Simulation summary

crystal; symmetry; case; measured; functional; result
C2N2; Pbca, No. 61; pressure: 1 GPa; -; RS-DDH; theoretical lowest direct band-gap energy E_dir 8.010 eV
PrTlS2; R-3m, No. 166; -; -; DFT-PBEsol; formation energy -1.4 eV/atom
Hf4TiS4Se6; P3m1; -; -; vdW-DF3-opt1; formation energy -1.5 eV/atom
Cu3GeO4; I-42m, No. 121; -; -; RPA@r²SCAN; formation energy -1.0 eV/atom
ZnO; R3m; -1% biaxial strain in the (10-10) plane; unstrained ZnO (P63mc): volume = 11.90 Å³/atom (293 K, diffraction); DFT-PBEsol; cell volume per atom 12 Å^3/atom
InAl2B2BiSb4; Imm2, No. 44; strained +1.5% in shear between [001] and [100]; -; PET-MAD-S 1.6 (machine-learned potential); "strain energy Es 0.836 meV per atom; shear stress 0.701 GPa"
Sn3VSe3Te5; P3m1; on the lattice of Mo3VSe3Te5; -; DFT-HSE06; net spin moment 0.1 μB per atom
V2Ni4Ge5; Ibam, No. 72; -; -; DFT-r2SCAN; DOS within ~0.4 eV of EF 0.638 states/eV per atom